{"formula": "GaSiO3", "sg": "P-31m", "xc": "the RPA on the volume (on r²SCAN's orbitals)", "RPA equilibrium volume [Å³/atom]": 11.44}
{"formula": "MgSnP2", "sg": "I-42d", "xc": "the RPA on the volume (on r²SCAN's orbitals)", "RPA equilibrium volume [Å³/atom]": 24.53}
{"formula": "sodium scandium hafnium oxide (NaScHfO4)", "sg": "Pmc2_1", "xc": "the RPA on the volume (on PBEsol's orbitals)", "RPA equilibrium volume [Å³/atom]": 12.09}
{"formula": "D03 triiron aluminide", "xc": "the RPA on the volume (on r²SCAN's orbitals)", "RPA equilibrium volume [Å³/atom]": 12.49}
{"formula": "alpha-scandium oxide hydroxide", "xc": "the RPA on the volume (on r²SCAN's orbitals)", "RPA equilibrium volume [Å³/atom]": 9.94}
{"formula": "ThB2C2", "sg": "P4/mbm", "xc": "the RPA on the volume (on r²SCAN's orbitals)", "RPA equilibrium volume [Å³/atom]": 11.02}
{"formula": "suolunite (Ca2Si2O5(OH)2·H2O)", "sg": "Fdd2", "expt.": "volume = 10.29 Å³/atom (diffraction)", "xc": "the RPA on the volume (on r²SCAN's orbitals)", "RPA equilibrium volume [Å³/atom]": 10.34}
{"formula": "β-divanadium nitride", "xc": "the RPA on the volume (on r²SCAN's orbitals)", "RPA equilibrium volume [Å³/atom]": 10.55}